DFT results

According to GGA-PBEsol, the (110) surface plane of Ir5 Pt1 [P4/mmm, #123] (7.7 Å film) has a work function of 5.7 eV.
According to r²SCAN, ordered AlAs$_{0.4}$Sb$_{0.6}$ [R3m, #160] has an energy of formation of -0.4 eV per atom.
At the r²SCAN level, Co2 Ge2 Y1 [P4/nmm, #129] shows a volume of 15 Å³ per atom.
According to HSE, rock-salt InN has a calculated band gap of 1.1 eV. When InN (P63mc) is measured, the band gap is 0.7 eV (300 K, direct).
According to r²SCAN, Si on the Al site (Si$_{\mathrm{Al}}$) (site 3 of 3) in ordered Sc$_{0.5}$Al$_{0.5}$N [C2/m, #12] (1 in 8) has a lattice constant a of 13.39 Å, a lattice constant b of 3.000 Å, a lattice constant c of 10.04 Å, a mean distance from the doped site to its 6 nearest neighbours of 2.030 Å and a change in volume per atom of -0.624 %.
According to r²SCAN, the (11-20) surface plane of Co1 Rh4 [R-3m, #166] (6.6 Å film) has a mean distance to the nearest neighbour of 2.520 Å, a distance between the film's outermost nuclei of 5.153 Å and a shortest distance between two atoms of 2.353 Å.
According to GGA-PBEsol, a neutral Ar interstitial in Cs3RbAg2Bi2 [Pm] (32-atom cell, from the pure elements) has a defect formation energy of 0.8 eV.
At the r²SCAN level, Sn on the Sb site (Sn$_{\mathrm{Sb}}$) (next to 2 Au and 3 Se) in Au1 Sb3 Se3 [P2$_{1}$/m, #11] (1 in 12) shows a lattice constant a of 8.158 Å, a lattice constant b of 3.971 Å, a lattice constant c of 11.47 Å, a mean distance from the doped site to its 5 nearest neighbours of 2.801 Å and a change in volume per atom of -0.263 %.
According to MS1, Hf2AgZn2 [P4/mbm] (remark: doubtful: it includes the strain energy of another functional's geometry) has an energy of formation of -0.2 eV per atom.
According to HSE, the (100) surface of PdAgF4 [C2/m] (14.3 Å film) (remark: doubtful) has a work function of 7.0 eV.
At the HSE level, neutral antisite As on the In sublattice (As$_{\mathrm{In}}$) (site 3 of 4) in Al2 As1 In4 N5 [Cm, #8] (36-atom cell) shows a density of states within about 0.4 eV of the Fermi level of 0.059 states/eV per atom.
According to GAM, a film with its surfaces parallel to the (010) planes of Pd2 Si1 Yb1 (about 10 Å thick, with Au for the outermost Pd) has a work function of 4.2 eV.
At the LDA level, Ba4 Bi1 O1 P1 [I4mm, #107] shows a calculated widest gap near the Fermi level of 0.772 eV and a calculated gap between filled and empty levels of 0.772 eV.
According to LDA, the (010) surface plane of Ru1 Sc1 Ta2 [Immm, #71] (9.0 Å film) has a work function of 4.1 eV.
According to r²SCAN, the (010) surface plane of ordered Zr$_{0.5}$Ti$_{0.5}$PtSi [Pmc2$_{1}$, #26] (7.4 Å film) has a work function of 3.9 eV.
At the r²SCAN level, Bi on the Ru site (Bi$_{\mathrm{Ru}}$) in K2NiF4-type Sr$_{2}$RuO$_{4}$ (1 in 5) shows a lattice constant a of 3.926 Å, a lattice constant c of 12.82 Å, a mean distance from the doped site to its 6 nearest neighbours of 2.103 Å and a change in volume per atom of 4.094 %.
According to PBEsol+DMFT, Ru on the Zn site (Ru$_{\mathrm{Zn}}$) in Cu2 S4 Sn1 Zn1 [I-4, #82] (1 in 5) has a largest lasting moment of a d shell in the paramagnet of 1.480 μB and a largest instantaneous moment of a d shell of 1.933 μB.
At the HSE12s level, a neutral vacancy on the S sublattice (V$_{\mathrm{S}}$) (next to 1 Ta and 2 W) in a sheet of S8 Sn1 Ta1 W2 (36-atom cell) shows a density of states within about 0.4 eV of the Fermi level of 0.271 states/eV per atom.
At the HSE level, a neutral vacancy on the Ni sublattice (V$_{\mathrm{Ni}}$) in Mg3 Ni1 O4 [Cmmm, #65] (32-atom cell) shows a calculated gap between filled and empty levels of 0.060 eV, a net spin moment of the cell of 4 μB and a largest spin moment on one atom of 1.489 μB.
According to r²SCAN, the (110) surface plane of Ba1 F8 Sn2 V1 [P-1, #2] (10.4 Å film) has a calculated band gap of 0.0 eV.
According to GGA-PBEsol, CsAuO [I4/mmm] has a volume of 26 Å³ per atom. Experimentally, it has a volume of 26.54 Å³/atom (diffraction).
At the SevenNet-0 (machine-learned potential) level, Pb2CdSnTe4 [P2/m] shows an energy of formation of -0.4 eV per atom.
According to r²SCAN, Mo1 Rh11 Ti4 [Amm2, #38] (close pair) has a density of states within about 0.4 eV of the Fermi level of 0.780 states/eV per atom and an interaction energy of the pair (negative for attraction) of 0.113 eV.
According to HISS, Al3 Mg3 Rh1 Si2 [P-62m, #189] has a calculated band gap of 0.0 eV.
At the PBEsol+D3(BJ)+SOC level, an isolated sheet of Se1 Te2 [P6$_{3}$mc, #186] (4 layers) shows a calculated band gap of 0.0 eV.
According to optPBE-vdW, the (110) surface plane of H2 Pd1 Rb2 [I4/mmm, #139] (9.0 Å film) (remark: doubtful: it includes the strain energy of another functional's geometry) has a surface energy of 0.3 J/m².
According to r²SCAN, C2 In3 S2 Sc1 [R-3m, #166] has an energy of formation of -0.2 eV per atom.
According to GGA-PBEsol, ordered In$_{0.2}$Ga$_{0.8}$P [R3m, #160] has a lattice constant a of 3.903 Å, a lattice constant c of 47.97 Å, a density of 4.318 g/cm³, a mean distance to the nearest neighbour of 2.367 Å and a shortest distance between two atoms of 2.341 Å.
At the HSE level, a neutral S vacancy (site 2 of 3) in Sn3PtS7Te [R3m] (24-atom cell) shows a mean outward shift of the defect site's first shell of neighbours of 0.073 Å and a largest shift of a host atom of 0.486 Å.
According to HSE, Ge on the As site (Ge$_{\mathrm{As}}$) (site 2 of 5) in As5 B1 Ga2 In2 [Cm, #8] (1 in 15) has a calculated widest gap near the Fermi level of 0.640 eV and a calculated gap between filled and empty levels of 0.000 eV.
According to GGA-PBEsol, Sc on the Gd site (Sc$_{\mathrm{Gd}}$) in fergusonite GdTaO$_{4}$ [C2/c, #15] (1 in 4) has a lattice constant a of 6.925 Å, a lattice constant b of 10.89 Å, a lattice constant c of 5.030 Å, a mean distance from the doped site to its 8 nearest neighbours of 2.279 Å and a change in volume per atom of -3.179 %.
At the MS0 level, the (11-20) surface plane of Be1 Mg1 Te3 Zn1 [P3m1, #156] (4.2 Å film) shows an electron affinity of 3.4 eV.